1. rhombohedral AgCr2Se4 (R-3m, No. 166): r2SCAN meta-GGA mean atomic volume 23 Å³ per atom
2. orthorhombic Sb2TeSe2 (Pnma, No. 62): r²SCAN+rVV10 mean atomic volume 29 Å³ per atom [lab value: Sb2TeSe2 (R3m): volume 28.79 Å³/atom (diffraction)]
3. monoclinic Si7O4N2 (P21, No. 4): r2SCAN meta-GGA mean atomic volume 14 Å³ per atom
4. cubic CaNiSi (P213, No. 198): r2SCAN meta-GGA mean atomic volume 19 Å³ per atom
5. cubic Sn3Ge20 (Pm-3n, No. 223): r²SCAN+rVV10 mean atomic volume 27 Å³ per atom
6. monoclinic Sc3Hf11C13 (P2/m, No. 10): r2SCAN meta-GGA mean atomic volume 13 Å³ per atom
7. rhombohedral Ba2NiPtO6 (R-3m, No. 166): r²SCAN+U mean atomic volume 14 Å³ per atom
8. DyOCl (R-3m): r2SCAN meta-GGA mean atomic volume 20 Å³ per atom